Simulation summary

Sc2TiN3 (P-3m1), spin-orbit: if heavy; linear response in r²SCAN; dimensionless e-ph coupling constant: 0.37
InSbTe (#164); linear response in r²SCAN; dimensionless e-ph coupling constant: 0.90
Ho2Cu2In (#127); linear response in r²SCAN; dimensionless e-ph coupling constant: 0.57
Mo5C2 (#15); linear response in r²SCAN; dimensionless e-ph coupling constant: 0.88
niobium digermanide (NbGe2) (#180), spin-orbit: if heavy; linear response in r²SCAN; dimensionless e-ph coupling constant: 0.75; vs observed: electron–phonon coupling constant = 0.51 (single crystal, by McMillan's formula, inverted McMillan equation)
ScNb2MoC3H (R3m), spin-orbit: if heavy; linear response in r²SCAN; dimensionless e-ph coupling constant: 0.64
ZrNb2 (P4/nmm); linear response in r²SCAN; dimensionless e-ph coupling constant: 1.80
NiGaGe (#216), spin-orbit: if heavy; linear response in r²SCAN; dimensionless e-ph coupling constant: 0.46
ZrMoGe (Cmce); linear response in r²SCAN; dimensionless e-ph coupling constant: 0.79
Ti2NbO (P21), spin-orbit: if heavy; linear response in r²SCAN; dimensionless e-ph coupling constant: 0.42
ScW2C3 (#166); linear response in r²SCAN; dimensionless e-ph coupling constant: 1.02
Tc8RhGe (#38); linear response in r²SCAN; dimensionless e-ph coupling constant: 0.73
Ti2NbC2N (#71), spin-orbit: if heavy; linear response in r²SCAN; dimensionless e-ph coupling constant: 0.50
Mo2Tc5Ge2 (#139); linear response in r²SCAN; dimensionless e-ph coupling constant: 0.99
LiC5 (#65); linear response in PBEsol; dimensionless e-ph coupling constant: 0.35
MgNbB4 (#47); linear response in r²SCAN; dimensionless e-ph coupling constant: 0.29
Zr6AlO (#148); linear response in r²SCAN; dimensionless e-ph coupling constant: 0.60
Nb5MoB12 (#191); linear response in PBEsol; dimensionless e-ph coupling constant: 1.08
rock-salt AlP (Fm-3m), spin-orbit: if heavy; linear response in r²SCAN; dimensionless e-ph coupling constant: 0.89
MgAl2 (#194); linear response in r²SCAN; dimensionless e-ph coupling constant: 0.39
Hf5TaC6 (#12); linear response in r²SCAN; dimensionless e-ph coupling constant: 0.31
scandium monocarbide (ScC) (#189); linear response in r²SCAN; dimensionless e-ph coupling constant: 0.36
Sc2NbC3 (Immm), spin-orbit: if heavy; linear response in r²SCAN; dimensionless e-ph coupling constant: 0.41
TiV2C3 (#71), spin-orbit: if heavy; linear response in r²SCAN; dimensionless e-ph coupling constant: 0.71